orthorhombic SiGe₃O₈ (Immm, orthorhombic) was studied in DFT (LDA), where its volume per atom equals 8.9 Å^3/atom. Within DFT (PBE), orthorhombic indium gallium aluminum nitride (In₂GaAlN₄) (Aem2, orthorhombic) is found to have a volume per atom of 13.4 Å^3/atom. Within LAK, cubic lanthanum palladium boride (LaPd₃B) (Pm3̄m, cubic) is found to have a DOS near EF (about ±0.2 eV) of 0.815 states/eV per atom. HfZrSiGe (Pm) was studied in rev-vdW-DF2, where its volume per atom equals 18.0 Å^3/atom. cubic Zr-Ag compound ZrAg₅ (F4̄3m, cubic) was studied in DFT (PBEsol), where its DOS near EF (about ±0.2 eV) equals 0.649 states/eV per atom. tetragonal AlGa₂SbAs₂ (I4̄m2, tetragonal) was studied in PBE+D4, where its direction-averaged hole mass mh (harmonic mean) equals 0.076 m_e. trigonal TiSSe (P3̄m1, trigonal) (-1% [11̄00] uniaxial strain) was studied in GFN1-xTB (tight binding) (remark: doubtful: it relaxed to a cell whose proportions differ from the given one's by over 8%), where its calculated Eg equals 0.00 eV. trigonal RePdS₂Se₂ (P3m1, trigonal) was studied in DFT (LDA), where its DOS near EF (about ±0.2 eV) equals 0.669 states/eV per atom, its DOS spin polarization near EF equals 49.63 % and its largest on-site spin moment equals 0.614 Bohr magnetons. Within DFT (PBEsol), monoclinic hafnium titanium oxide (HfTiO₄) (Pc, monoclinic) (-1.5% (010) biaxial strain) is found to have a volume per atom of 10.4 Å^3/atom. monoclinic tantalum niobium oxide (TaNbO₅) (P2/m, monoclinic) was studied in DFT (PBEsol), where its min. Nb–1NN distance equals 1.898 Å and its longest Nb bond length in the first coordination shell equals 2.210 Å. Within DFT (LDA), beta-Sn₃N₄ (P6₃/m, hexagonal) is found to have an elastic stiffness constant C33 of 293.6 GPa and an elastic stiffness constant C44 of 41.39 GPa. Within PET-OMat-S (machine-learned potential), In7GaAs6Sb2 (Pm) (+1.6% biaxial strain in the (100) plane) is found to have a volume per atom of 31.2 Å^3/atom. Within DFT (PBEsol), trigonal GePb₇C₇Sn (P3m1, trigonal) is found to have a mass per unit volume of 9.188 g/cm^3, an average nearest-neighbor distance of 2.306 Å and a mean distance between the Pb site and its first-shell neighbors of 2.285 Å. HgS (P63mc) (-1% biaxial strain in the (10-10) plane) was studied in SevenNet-l3i5+D3(BJ) (machine-learned potential), where its volume per atom equals 25.9 Å^3/atom. Experiment gives unstrained HgS (F-43m) a volume of 25.05 Å³/atom (diffraction). Within MACE-MPA-0 (machine-learned potential), tetragonal Mo-Ni compound MoNi₄ (I4/m, tetragonal) is found to have a volume per atom of 11.8 Å^3/atom. Experimentally, it has a volume of 11.66 Å³/atom (diffraction). cubic Zn-Ag-Al compound Zn₂AgAl (F4̄3m, cubic) (fixed Li₂AgAl cell) was studied in rev-vdW-DF2, where its DOS near EF (about ±0.2 eV) equals 0.372 states/eV per atom and its average electron speed at the Fermi level equals 12.38 10⁵ m/s. Within MACE-MPA-0 (machine-learned potential), triclinic tantalum vanadium niobium oxide (TaVNb₂O₁₀) (P1, triclinic) (-1.5% (010) biaxial strain) is found to have an energy relative to the unstrained structure of 3.997 meV atom⁻¹ and a ⟨σ∥⟩ (tension positive) of -3.076 GPa. Within hybrid DFT (HSE06), tetragonal TeCl₂ (P4₂/mnm, tetragonal) is found to have a calculated minimum direct band gap of 1.692 eV. Within DFT (r2SCAN), rhombohedral gallium aluminum nitride (Ga₅AlN₆) (R3, rhombohedral) is found to have a lattice parameter a of 5.497 Å, a lattice constant c of 15.48 Å, a mass per unit volume of 5.651 g/cm^3 and an average nearest-neighbor distance of 1.923 Å. face-centered cubic Li was studied in DFT (PBE), where its bulk modulus K equals 14 GPa. Experimentally, Li (Im-3m) has a bulk modulus of 11.6 GPa (300 K). monoclinic In-Al compound In₂Al₅ (C2/m, monoclinic) (+1% biaxial strain parallel to (100), zero out-of-plane strain) was studied in DFT (PBEsol), where its DOS near EF (about ±0.2 eV) equals 0.391 states/eV per atom. Within DFT (PBE), GaSb (Pmmn) (on the lattice of AlSb) is found to have a DOS near EF (about ±0.4 eV) of 0.480 states/eV per atom. GeSi4C5 (P3m1) (+0.5% biaxial strain in the (0001) plane) was studied in GFN1-xTB (tight binding), where its volume per atom equals 11.6 Å^3/atom. Sr2TaSnO6 (P4/mmm) (at 5 GPa) was studied in DFT (PBE) (remark: doubtful: the k-mesh, or the interpolation on it, may be too coarse), where its lattice parameter a equals 4.067 Å, its lattice constant c equals 8.215 Å, its mass per unit volume equals 6.976 g/cm^3, its average nearest-neighbor distance equals 2.187 Å, its min. Ta–1NN distance equals 1.988 Å and its longest Ta bond length in the first coordination shell equals 2.034 Å.